| formula | symmetry | case | theory | remark | electron effective mass [electron masses] | experimental value |
|---|---|---|---|---|---|---|
| Ba2ZrSnO6 | P4/mmm | on the lattice of Pb2ZrSnO6 | PBE | - | 0.31 | - |
| tetragonal Pb$_4$Se$_3$Te | P4mm | - | LDA | doubtful: the gap is so narrow that the bands may be inverted | 0.36 | - |
| monoclinic Al$_2$TaSbO$_8$ | Cm | - | PBEsol | - | 0.56 | - |
| monoclinic TaNbO$_5$ | P2$_1$/m | +1.12% shear deformation between [010] and [100] | PBEsol | - | 0.61 | - |
| orthorhombic SnGeS$_2$ | Pmn2$_1$ | +4.5% shear deformation between [001] and [010] | rev-vdW-DF2 | doubtful: the k-points may have missed a band edge, or a crossing of bands | 0.30 | - |
| orthorhombic Pb$_3$F$_5$I | Cmc2$_1$ | at p = 4.5 GPa | PBEsol | doubtful | 0.75 | - |
| monoclinic In$_2$GaAl$_3$N$_6$ | Cm | +1.5% biaxial strain in (001), no Poisson relaxation | PBE | - | 0.17 | - |
| monoclinic In$_2$GaYN$_4$ | Pm | -2% uniaxial strain parallel to [001] | LDA | - | 0.12 | - |
| InGa7P5As3 | Cm | - | PBEsol | - | 0.05 | - |
| monoclinic Cd$_3$STe$_2$ | Cm | (001) in-plane biaxial strain of -1.2% | r2SCAN | - | 0.10 | - |
| Cs2CO3 | P63/mcm | on the lattice of Tl2CO3 | r2SCAN | - | 0.52 | - |
| monoclinic CaTlInN$_2$ | Cm | - | PBE | - | 0.07 | - |
| Sn$_3$S$_2$Se$_4$ | - | two-dimensional crystal, biaxially strained in plane by +0.8% | PBEsol | doubtful | 0.33 | - |
| orthorhombic TaSbO$_5$ | Amm2 | - | r2SCAN | - | 0.47 | - |
| hexagonal SrTiO$_3$ (strontium titanium oxide) | P6$_3$/mmc | -1% uniaxial strain parallel to [1$\bar{1}$00] | PBEsol | - | 0.64 | SrTiO3 (Pm-3m): electron mass 1.5 mₑ (a cyclotron mass, at a low temperature, by quantum oscillations, on electron-doped single crystals) |
| cubic BaSrTiZrO$_6$ | F$\bar{4}$3m | - | PBE | - | 0.60 | - |
| gamma-P3N5 | Imm2 | -1.2% biaxial strain in the (001) plane | revTPSS | - | 0.86 | - |
| Na2Zn2O3 | P21/c | - | PBEsol | - | 0.23 | - |
| R-phase BFO | - | - | SCAN | - | 4.83 | - |
| rhombohedral GaAl$_6$As$_7$ | R3m | - | r2SCAN | - | 0.12 | - |
| ZrO2 | P42/nmc | at 7.5 GPa | PBE+SOC | - | 0.75 | - |
| rhombohedral SnGeSeTe | R3m | +2.25% shear deformation between [0001] and [1$\bar{1}$00] | PBE | - | 0.20 | - |
| trigonal TiSi$_7$C$_8$ | P3m1 | (0001) in-plane biaxial strain of -3% | LDA | - | 1.57 | - |
| In$_4$TeSe$_2$S | - | two-dimensional crystal | WC | - | 0.19 | - |
| SnGeSe4 | - | sheet, -2.4% biaxial strain in its plane | SCAN | doubtful: the gap is so narrow that the bands may be inverted | 0.36 | - |
| SrPbTiSnO6 | Pmmm | - | r2SCAN | doubtful | 1.10 | - |
| orthorhombic Ag$_2$CrO$_4$ (silver(I) chromate) | Cmcm | at the lattice parameters of Na$_2$CrO$_4$ | LDA | doubtful | 1.40 | - |
| trigonal Sr$_3$MgNb$_2$O$_9$ (strontium magnesium niobate) | P$\bar{3}$m1 | +1% uniaxial deformation along [11$\bar{2}$0], cell otherwise fixed | WC | - | 0.67 | - |
| cubic In$_2$Ge$_2$O$_7$ (indium germanate) | Fd$\bar{3}$m | (001) in-plane biaxial strain of -1% | LDA | - | 0.22 | - |
| rhombohedral Bi$_3$SbTe$_6$ | R3m | (001) in-plane biaxial strain of -1% | PBE+D3(BJ) | doubtful: the gap is so narrow that the bands may be inverted | 0.09 | - |
| cubic perovskite CsCdF3 | Pm-3m | +2.4% uniaxial strain along [001] | r2SCAN | - | 0.42 | - |
| tetragonal Mg$_5$Zn$_2$O$_7$ | I4/mmm | - | PBEsol | - | 0.29 | - |